First-principles data

Compound, Symmetry, Functional, Average volume per atom [Å^3/atom], observed
ordered CsMg0.5Cd0.5H3, "P-3m1, #164", PBE0, 19.1, -
BaGaSb, "Cmcm, #63", DFT-PBE, 36.1, -
sulfur(IV) fluoride (SF4), "I-43m, #217", r²SCAN+D4, 15.2, -
CuGaCl4, "P-42c, #112", DFT-r2SCAN, 24.9, "volume 24.90 Å³/atom (288 K, diffraction)"
Zr6PbBi, P-4m2, DFT-r2SCAN, 23.0, -
ordered Ba0.5Sr0.5I2, "P212121, #19", HSEsol, 43.1, -
manganic fluoride (MnF3), "C2/c, #15", r²SCAN+U, 12.7, volume 12.55 Å³/atom (diffraction)
lithium orthomolybdate (Li2MoO4), "I-42d, #122", DFT-PBE, 13.0, "Li2MoO4 (R-3): volume 13.49 Å³/atom (150 K, diffraction)"
ZrNF, P21/c, r²SCANh, 12.6, -
Ga2HfCl6, "P-31m, #162", r²SCAN+rVV10, 28.9, -
Gd2WO6, "P2/c, #13", DFT-r2SCAN, 13.3, -
Li3Mn4O8, "P2, #3", r²SCAN+U, 9.4, -
inverse trirutile Cr2WO6, "P42/mnm, #136", DFT-HSE06, 10.3, volume 10.35 Å³/atom (diffraction)
ThTc2O6, P-31m, DFT-r2SCAN, 13.2, -
K2SrP4O12, "I-4, #82", DFT-HSE06, 15.3, "volume 14.74 Å³/atom (296 K, diffraction)"
Mn2PSe, C2, r²SCAN+rVV10, 22.0, -
Ba3P14, "R32, #155", r²SCAN+rVV10, 26.2, Ba3P14 (P21/c): volume 24.94 Å³/atom (diffraction)
ordered Cs0.25K0.75Br, "P-6m2, #187", DFT-r2SCAN, 49.6, -
Cs2CdI4, P4/nbm, r²SCAN+rVV10, 45.6, "Cs2CdI4 (P21/m): volume 48.66 Å³/atom (295 K, diffraction)"
LiSi2N3, "Cmc21, #36", DFT-r2SCAN, 9.7, -
LaPdAsO6, "P312, #149", r²SCAN+rVV10, 12.7, -
LiAuGa, "Fmmm, #69", DFT-r2SCAN, 17.3, -
Ca2Rh3Al, R-3m, DFT-r2SCAN, 17.7, -
Ba2RuO3(BO3), "P4bm, #100", DFT-r2SCAN, 13.3, -